compound, symmetry, system, functional, remark, bulk modulus [GPa], experiment
GeSi11, #8, -, Tersoff (force field), -, 96, -
AuCuIn4, #97, -, MACE-MPA-0 (machine-learned potential), -, 60, -
PbCaSn2O6, #123, -, MACE-MPA-0 (machine-learned potential), -, 149, -
ZnHgSTe, #123, -, MACE-MPA-0 (machine-learned potential), -, 55, -
In6GaAlN8, Pm, -, GFN1-xTB (tight binding), -, 81, -
ZnIn2HfO6, #148, -, SevenNet-l3i5 (machine-learned potential), -, 131, -
Ga2AlSbAs2, P3m1, -, GGA-PBEsol, -, 61, -
CsSrI3, #221, -, GGA-PBEsol, -, 15, -
Ag6GaSb, Pmm2, -, SevenNet-l3i5 (machine-learned potential), -, 80, -
ordered InAs0.75P0.25, #215, -, GFN1-xTB (tight binding), -, 56, -
Fe3CoPt4Mn4, Pmm2, -, PET-OMat-S (machine-learned potential), -, 154, -
ScInO3, #12, -, MACE-MPA-0 (machine-learned potential), -, 143, -
ZnTe, P6422, -, LDA, -, 61, ZnTe (F-43m): bulk modulus 50 GPa
Cu3ZnO4, #25, -, SevenNet-l3i5 (machine-learned potential), -, 97, -
wurtzite CuCl, P63mc, -, GGA-PBEsol, doubtful, 61, "CuCl (F-43m): bulk modulus 38.1 GPa (powder, high-pressure neutron diffraction)"
PtNi3, #221, same cell size and shape as MnNi3, MACE-MPA-0 (machine-learned potential), -, 316, -
Ba2HfNbO6, #123, -, GGA-PBEsol, -, 179, -
TaSbO5, #63, -, PET-MAD-S 1.6 (machine-learned potential), -, 203, -
LaIn3, Pm-3m, -, r2SCAN+SOC, -, 55, -
FeCoPd, #44, -, EAM (force field), -, 172, -
CsKMnF6, #216, -, MACE-MPA-0 (machine-learned potential), -, 30, -
ordered Hf0.5Zr0.5N, #129, -, PET-MAD-S 1.6 (machine-learned potential), -, 216, -
W2MoO9, #65, -, GGA-PBE, -, 172, -
TiNbMoSi6, #3, -, PET-OMAD-S (machine-learned potential), -, 164, -